Within PET-MAD-S 1.6 (machine-learned potential), Ca2Pt2Cd (Immm) (remark: without LO-TO splitting) is found to have a top zone-centre optical mode of 221 1/cm.

Within GAM, tetragonal NaIn3P2Te2 (P-4m2, tetragonal) (on the lattice of AgIn3P2Te2) (remark: without LO-TO splitting) is found to have a top zone-centre optical mode of 295 1/cm.

monoclinic lanthanum niobium oxide (LaNbO4) (P2_1/c, monoclinic) was studied in DFT-PBEsol (remark: without LO-TO splitting), where its top zone-centre optical mode equals 798 1/cm. In the lab, LaNbO4 (monoclinic fergusonite, C2/c) shows a highest zone-centre phonon of 803.4 cm⁻¹ (powder, 300 K, Raman spectroscopy).

Within DFT-PBEsol, tetragonal magnesium titanium zirconium carbide (MgTiZr2C) (P4/mmm, tetragonal) (remark: without LO-TO splitting) is found to have a top zone-centre optical mode of 606 1/cm.

L12 Mn3Pt (Pm-3m) (+1.2% uniaxial strain along [110]) was studied in DFT-PBEsol (remark: doubtful: the cells may differ in a second way, such as a distortion that only some of them made, so their differences needn't come from the stated change; without LO-TO splitting), where its top zone-centre optical mode equals 260 1/cm.

HfCuGeSi (P4/nmm) was studied in hybrid DFT (HSE06) (remark: without LO-TO splitting), where its top zone-centre optical mode equals 345 1/cm.

rhombohedral B5PAsSb3 (R3m, rhombohedral) (+0.75% biaxial strain in the (10-10) plane) was studied in DFT-PBEsol (remark: without LO-TO splitting), where its top zone-centre optical mode equals 739 1/cm.

Within DFT (LDA), trigonal strontium osmium oxide (SrOs2O6) (P-31m, trigonal) (+0.5% biaxial strain in the (0001) plane) (remark: without LO-TO splitting) is found to have a top zone-centre optical mode of 681 1/cm.

Mg3Sn3S2Se4 (P-3m1) was studied in DFT (r2SCAN) (remark: without LO-TO splitting), where its top zone-centre optical mode equals 317 1/cm.

Within DFT-PBEsol, ZrNbZn (I4mm) (remark: without LO-TO splitting) is found to have a top zone-centre optical mode of 207 1/cm.

Within DFT-PBEsol, rhombohedral CaGeTe2 (R-3m, rhombohedral) (remark: without LO-TO splitting) is found to have a top zone-centre optical mode of 195 1/cm.

Hg4S3Te (R3m) was studied in PET-OMAD-S (machine-learned potential) (remark: without LO-TO splitting), where its top zone-centre optical mode equals 280 1/cm.

Within DFT (r2SCAN), 10H-SiC (P3m1, trigonal) (+0.5% uniaxial strain along [0001]) (remark: without LO-TO splitting) is found to have a top zone-centre optical mode of 957 1/cm. As measured, unstrained SiC (3C (zinc blende), F-43m) has a highest zone-centre phonon of 797.5 cm⁻¹ (292 K, FTIR reflectance).

Mg2GaBiO6 (R3) was studied in DFT (r2SCAN) (remark: without LO-TO splitting), where its top zone-centre optical mode equals 641 1/cm.

Within SevenNet-l3i5 (machine-learned potential), tetragonal intermetallic Fe2Ni3Cu (P4/mmm, tetragonal) (remark: without LO-TO splitting) is found to have a top zone-centre optical mode of 332 1/cm.

rhombohedral ZnAlSbTe (R3m, rhombohedral) was studied in DFT-PBEsol (remark: without LO-TO splitting), where its top zone-centre optical mode equals 320 1/cm.

orthorhombic ordered Sn0.5Ge0.5O2 (Cmmm, orthorhombic) was studied in SevenNet-0 (machine-learned potential) (remark: without LO-TO splitting), where its top zone-centre optical mode equals 757 1/cm.

monoclinic magnesium bismuth oxide (MgBi2O4) (C2/m, monoclinic) was studied in DFT (r2SCAN) (remark: without LO-TO splitting), where its top zone-centre optical mode equals 535 1/cm.

Within r2SCAN+rVV10, rhombohedral SnCd4Se4Te (R3m, rhombohedral) (on the lattice of SnGe4Se4Te) (remark: without LO-TO splitting) is found to have a top zone-centre optical mode of 165 1/cm.

Within Stillinger-Weber (force field), Hg4SSeTe2 (I-42m) (+2.4% uniaxial strain along [110]) (remark: without LO-TO splitting) is found to have a top zone-centre optical mode of 322 1/cm.

Within DFT-PBEsol, tetragonal intermetallic PtAgCu2 (P4mm, tetragonal) (remark: without LO-TO splitting) is found to have a top zone-centre optical mode of 239 1/cm.

Within rVV10, monoclinic ordered BCl1.5I1.5 (Pm, monoclinic) (at 3 GPa) (remark: without LO-TO splitting) is found to have a top zone-centre optical mode of 870 1/cm.

TaNb5 (Cmmm) (on the lattice of TaMo5) was studied in HISS (remark: without LO-TO splitting), where its top zone-centre optical mode equals 264 1/cm.

Within DFT-PBEsol, orthorhombic intermetallic W2IrRu (Cmmm, orthorhombic) (remark: without LO-TO splitting) is found to have a top zone-centre optical mode of 211 1/cm.

Within rev-vdW-DF2, orthorhombic InOCl (Pmmn, orthorhombic) (remark: without LO-TO splitting) is found to have a top zone-centre optical mode of 609 1/cm.

rhombohedral Zn5S3SeTe (R3m, rhombohedral) (+3% biaxial strain in the (10-10) plane) was studied in PET-OMat-S (machine-learned potential) (remark: without LO-TO splitting), where its top zone-centre optical mode equals 299 1/cm.

In4P3Sb (P3m1) was studied in DFT-PBEsol (remark: without LO-TO splitting), where its top zone-centre optical mode equals 318 1/cm.

Within PBE0, monoclinic indium gallium aluminum nitride (InGaAl2N4) (C2/m, monoclinic) (remark: without LO-TO splitting) is found to have a top zone-centre optical mode of 719 1/cm.

Within DFT (r2SCAN), tetragonal intermetallic Mg4NiCu (I422, tetragonal) (remark: without LO-TO splitting) is found to have a top zone-centre optical mode of 285 1/cm.

monoclinic ordered In2S0.5Se0.5 (C2/m, monoclinic) was studied in PET-OMAD-S (machine-learned potential) (remark: without LO-TO splitting), where its top zone-centre optical mode equals 166 1/cm.

Within CHGNet 0.3.0 (machine-learned potential), NaAgAl2S4 (I-4) (+1% biaxial strain in the (001) plane) (remark: without LO-TO splitting) is found to have a top zone-centre optical mode of 351 1/cm.

Within vdW-DF-cx, orthorhombic Ca3GeO (Imma, orthorhombic) (+2.25% biaxial strain in the (001) plane) (remark: without LO-TO splitting) is found to have a top zone-centre optical mode of 377 1/cm.